Computed values

* Mo3S2Se3Te in No. 8: evGW0@PBEsol computed band gap 1.09 eV
* Sc4PSe3 in No. 221, +1% biaxial strain parallel to (111): DFT-r2SCAN computed band gap 0.00 eV
* ordered Mg0.75Zn0.25O in No. 25, -1.5% biaxial strain parallel to (001): WC average volume per atom 11.2 Å^3/atom
* CoPtCu in Imm2: DFT-r2SCAN magnetic moment per atom 0.80 μB/atom
* CTAS (Ca3Al3Si2TaO14): DFT-HSE06 computed band gap 6.46 eV
* ordered Cd0.5Zn0.25Hg0.25Te in No. 6: OFR2 conduction-band effective mass 0.06 m₀
* FrRb2I2Br in Cm: DFT-r2SCAN average volume per atom 51.0 Å^3/atom
* K3InNb2O8 in P-3m1: SCAN+rVV10 average volume per atom 16.2 Å^3/atom
* CsZnInBr2Cl4 in C2: DFT-PBEsol G_Hill 5.94 GPa, E_VRH 15.95 GPa, highest Γ-point phonon frequency of the simulation cell 265.7 1/cm, energy relative to the composition-weighted average of CsZnInCl6 and CsZnInBr6 in their P312 forms -0.855 meV atom⁻¹, Poisson's ratio (Voigt–Reuss–Hill average) 0.343, longitudinal sound velocity vl (polycrystalline) 2.668 km/s
* ZnS in No. 156, +1.6% biaxial strain parallel to (0001): GW (G₀W₀@PBE) computed Eg (direct) 3.187 eV; vs lab value: unstrained ZnS (β, zincblende, F-43m): band gap = 3.84 eV
* MnPt4 in No. 87: MACE-MPA-0 (machine-learned potential) average volume per atom 15.3 Å^3/atom
* Co3Al2Ge in No. 65: DFT-HSE06 average volume per atom 11.5 Å^3/atom
* CaVZnF6 in No. 149, +2.4% biaxial strain parallel to (0001): DFT-PBEsol maximum local spin moment 2.354 Bohr magnetons, elastic strain energy 4.067 meV atom⁻¹, average in-plane stress (tensile positive) 2.120 GPa
* SrBi2O4 in No. 12, -0.75% biaxial strain parallel to (100): r²SCAN+D3(BJ) d_max from Bi to its first coordination shell 2.266 Å
* MgTiCu4 in No. 216: DFT-HSE06 density of states within about 0.2 eV of the Fermi energy 0.403 states/eV per atom, G_Hill 47.18 GPa, E_VRH 124.3 GPa, C11 165.0 GPa, C12 87.33 GPa, C44 53.74 GPa
* MgTiF6 in No. 225: G0W0+BSE binding energy of the lowest zero-momentum exciton 3.599 eV, lowest optically allowed excitonic transition energy 6.726 eV, refractive index at λ = 589 nm from the Bethe–Salpeter equation 1.474
* SrV2O6 in No. 12, +1.6% biaxial strain parallel to (010): r²SCAN+D3(BJ) computed Eg (direct) 3.021 eV
* Ti2AlC in No. 166, -0.5% biaxial strain parallel to (11-20): DFT-PBEsol (remark: without LO-TO splitting) highest phonon wavenumber at q = 0 (without LO–TO splitting) 674 1/cm
* CuSiAsSe in No. 160: DFT-HSE06 (remark: doubtful) computed band gap 0.24 eV
* CdZnSSe in Pmm2, +2.4% biaxial strain in the (001) plane: DFT-r2SCAN d_max from Se to its first coordination shell 2.637 Å, strain perpendicular to the (001) plane -3.131 %
* V2CuAl in No. 123: DFT-PBEsol ρλ perpendicular to the c-axis 6.496 10⁻¹⁶ Ω m², c-axis resistivity–mean free path product 18.62 10⁻¹⁶ Ω m²
* gamma-Si3N4 in Fd-3m, +3% biaxial strain in the (111) plane: rev-vdW-DF2 computed band gap 2.66 eV; vs lab value: unstrained Si3N4 (Fd-3m): band gap = 5.05 eV
* CaGe2O5 in No. 2, -1% biaxial strain parallel to (100): DFT-PBEsol elastic strain energy 2.038 meV atom⁻¹, average in-plane stress (tensile positive) -2.897 GPa
* Na2ThAs2 in No. 164, +2.4% biaxial strain parallel to (11-20): DFT-PBEsol average volume per atom 26.7 Å^3/atom
* ordered Hf0.5Ti1.5SiC3 in No. 156: GLLB-SC hole effective mass mh* harmonically averaged over directions 2.591 m₀
* In2Ga2N3Sb in No. 38: DFT-r2SCAN E_form 0.08 eV per atom
* Rh2CuV in No. 225, at the lattice parameters of Rh2CuPb: r²SCAN+SOC (remark: doubtful: the average over energy may be far from the value at the Fermi level itself, and can even change the other way) density of states within about 0.2 eV of the Fermi energy 0.498 states/eV per atom
* 3R-MoSe2, uniaxial [0001] strain of -1.6%: r²SCAN+D3(BJ) mean lateral strain ε_lat 0.111 %
* Ag3CuAl2 in No. 156: DFT-r2SCAN average volume per atom 15.9 Å^3/atom
* ordered Zr0.25Ti0.25Hf0.5O2 in No. 21: HSE06+BSE binding energy of the lowest zero-momentum exciton 0.809 eV, lowest optically allowed excitonic transition energy 4.030 eV, refractive index at λ = 589 nm from the Bethe–Salpeter equation 2.134
* CdPbTeO6 in No. 149: DFT-PBEsol (remark: doubtful) total (electronic + ionic) dielectric constant 14.1
* In3As2 in No. 166: DFT-r2SCAN D_calc 6.753 g/cc, average distance from each atom to its closest neighbor 2.804 Å, a-axis length 4.054 Å, length of lattice vector c 25.62 Å, average In-site bond length (first coordination sphere) 2.827 Å